Simulation summary

Formula, Space group, Method, Atomic volume [Å³/atom], measured
In4Tm3Li, "Im-3m, no. 229", r²SCAN, 24.4, -
CuPd6Ti, "P4/mmm, no. 123", r²SCAN, 14.5, -
CrVO4-type InPO4, Cmcm, r²SCAN, 12.2, volume 11.75 Å³/atom (diffraction)
titanium monoselenide (TiSe), "Pnma, no. 62", r²SCAN, 17.6, volume 17.56 Å³/atom (diffraction)
Cu2AgSbTe4, "I-42m, no. 121", r2SCAN+rVV10, 29.1, -
Mg2SrH6, "P4/mmm, no. 123", r²SCAN, 12.7, -
CoSeO3·H2O, "P21/c, no. 14", r2SCAN+U+rVV10, 10.8, -
FeB-type zirconium monogermanide, -, r²SCAN, 18.8, -
CoNi3, P63/mmc, r²SCAN, 10.6, -
AlHf4C3, "P63/mmc, no. 194", r²SCAN, 14.6, -
HgSbAs, "I212121, no. 24", rev-vdW-DF2, 28.8, -
Ni6P7O24, "P21/m, no. 11", r2SCAN+U, 11.2, -
HoAlO3, Pnma, r2SCAN+U, 10.1, volume 10.16 Å³/atom (diffraction)
Al3Pd2Ti, "P-3m1, no. 164", r²SCAN, 15.0, -
Pd2SeI2, "I41/amd, no. 141", optB86b-vdW, 34.4, -
Ir7Cr3, "Amm2, no. 38", r²SCAN, 13.7, -
TeF6, R-3, r2SCAN+rVV10, 13.7, -
Sn4Ni3Y4, "R3, no. 146", r²SCAN, 22.6, -
CaBa3P2Cl2, "Cm, no. 8", r2SCAN+rVV10, 32.3, -
Fe3TcSi8, "P4/mmm, no. 123", r²SCAN, 13.1, -
V2Sc4O9, "P-3c1, no. 165", r2SCAN+U, 11.2, -
In2Bi2Te5, "Cm, no. 8", HSEsol, 32.9, -
rock-salt sodium hydride, -, r2SCAN+rVV10, 13.6, volume 14.53 Å³/atom (diffraction)
SrCeN2, R-3m, r²SCAN, 17.1, volume 17.00 Å³/atom (diffraction)
TaLuC2, "R-3m, no. 166", r²SCAN, 12.4, -
ThLaH4, "P4/mmm, no. 123", r²SCAN, 14.3, -
W4Bi2SrO16, "C2/c, no. 15", r2SCAN+rVV10, 13.4, -
SrRu3O9, P21/m, r²SCAN, 12.2, -
SrLi2SiSe4, "I-42m, no. 121", r²SCAN, 23.7, -
strontium hypophosphite (Sr(H2PO2)2), "C2/c, no. 15", r2SCAN+rVV10, 12.0, "volume 12.49 Å³/atom (293 K, diffraction)"
SrHgO2, R-3m, r²SCAN, 20.2, SrHgO2 (P3221): volume 20.14 Å³/atom (diffraction)
spinel cadmium indate, "Fd-3m, no. 227", r²SCAN, 13.9, volume 13.75 Å³/atom (diffraction)